Computed values

According to HSE06, HgNiC₄N₄S₄ (I4̄) has a maximum site-projected spin moment of 1.713 μ_B.
At the r²SCAN level, La₂Cu₃ZnSn₄ (P4̄m2) (+0.75% biaxial strain in the (001) plane) shows an a of 4.541 angstrom, a c-axis lattice parameter of 10.68 angstrom, a density of 7.603 g/cm^3, a mean nearest-neighbour distance of 2.765 angstrom, a shortest Cu–neighbor distance in the first coordination shell of 2.534 angstrom and a longest Cu bond length in the first coordination shell of 2.680 angstrom.
At the evGW0@r²SCAN level, vacancy-ordered double perovskite rubidium hexachloroplatinate (-0.5% biaxial strain in the (001) plane) shows a theoretical smallest direct gap of 4.771 eV.
According to r²SCAN, Pt₂Ni₃TiAl₆ (Amm2) (+1.5% uniaxial strain along [100]) has a longest Pt bond length in the first coordination shell of 3.281 angstrom.
According to HSE06+D3(BJ), C₁₂F₈N₄O₂ (C2/m) (remark: doubtful) has a harmonic mean of the directional hole effective masses of 7.774 m_0.
According to LDA, AlB₃Sb₄ (R3m) has a density of states within about 0.2 eV of the Fermi energy of 0.100 states/eV per atom.
At the r²SCAN level, RbKSc2P2O (I4mm) shows a density of 3.031 g/cm^3, a mean nearest-neighbour distance of 2.593 angstrom, an a of 4.329 angstrom, a c-axis lattice parameter of 17.10 angstrom and a ⟨d⟩ from the P site to its 4 NNs of 2.764 angstrom.
At the GW (G0W0@r²SCAN) level, silicon carbide (SiC) (P3m1) shows a theoretical smallest direct gap of 3.985 eV. In experiments on SiC (cubic, F-43m), the smallest direct gap is 6.0 eV (300 K).
According to PBEsol, Ir2Rh4Al3Cd3 (Pmmm) (on the lattice of Ir2Rh4Al3Ga3) has a density of states within about 0.4 eV of the Fermi energy of 0.336 states/eV per atom.
According to PBEsol, TlKIn2O2 (Cm) (at 6 GPa) has a theoretical Eg of 0.00 eV.
According to r²SCAN, SrYF₅ (Immm) has a theoretical smallest direct gap of 7.141 eV.
At the r²SCAN level, TiCo₂Sn (P4/mmm) shows an a of 3.098 angstrom, a c-axis lattice parameter of 5.942 angstrom, a density of 8.285 g/cm^3, a mean nearest-neighbour distance of 2.616 angstrom, a shortest Ti–neighbor distance in the first coordination shell of 2.583 angstrom and a longest Ti bond length in the first coordination shell of 2.583 angstrom. Experiment gives TiCo2Sn (AlCu2Mn type, Fm-3m) a density of 8.49 g/cm³ (X-ray density).
At the r²SCAN+D3(BJ) level, C₄H₃BrN₂ (P2₁/c) shows an a of 6.089 angstrom, a cell length b of 12.61 angstrom, a c-axis lattice parameter of 7.144 angstrom, a density of 2.167 g/cm^3, a mean nearest-neighbour distance of 1.245 angstrom and an interaxial angle β in the conventional cell of 117.4 degrees. Experiment gives C4H3BrN2 (P21/c) a = 6.137 Å (single crystal, 193 K, single-crystal X-ray diffraction, on the paper's own axes).
According to LDA, PtCu (C2/m) (remark: doubtful: it includes the strain energy of another functional's geometry) has an energy per atom referenced to the Pmmn structure of -25.81 meV per atom.
According to PET-OMat-S (machine-learned potential), In₃As₂Sb (P3̄m1) (remark: without LO-TO splitting) has a highest-frequency Γ mode without LO–TO splitting of 122 cm-1.
At the PET-OMat-S (machine-learned potential) level, SrMg2Pt (Cmcm) shows a bulk modulus K of 40 GPa.
According to rSCAN, ditantalum boride (Ta₂B) (I4/mcm) (+4.5% biaxial strain in the (001) plane, other dimensions held) has a density of states within about 0.2 eV of the Fermi energy of 0.483 states/eV per atom.
According to PET-OMat-S (machine-learned potential), Ag₂SnTiTe₄ (Fmm2) (remark: without LO-TO splitting) has a highest-frequency Γ mode without LO–TO splitting of 261 cm-1.
At the mBEEF level, gamma-MnS (P63mc) (at 3 GPa) (remark: not the ground state) shows a net magnetic moment μ of 2.50 μ_B/atom.
According to r²SCAN, ordered In₄.₅Ga₀.₅Pb (P4/mmm) (+1% biaxial strain in the (010) plane) (remark: doubtful: the k-mesh, or the interpolation on it, may be too coarse) has a shortest Ga–neighbor distance in the first coordination shell of 3.152 angstrom, a longest Ga bond length in the first coordination shell of 3.590 angstrom and a (010) out-of-plane strain of -1.194 %.
At the PBEsol level, Cs₂KYBr₆ (Fm3̄m) (+2.4% biaxial strain in the (001) plane) shows a strain-induced change in total energy of 4.647 meV per atom and an average in-plane stress (σxx + σyy)/2 (tensile > 0) of 0.807 GPa.
According to r²SCAN, Ba₂MgN₆Si₆O₆ (R3̄) has a ΔHf of -2.02 eV per atom.
According to HSE06, Al2SnGeO7 (Cm) has a theoretical Eg of 4.56 eV.
According to PBEsol, Cs₂NiIClBr₂ (Pm) has a theoretical smallest direct gap of 0.612 eV.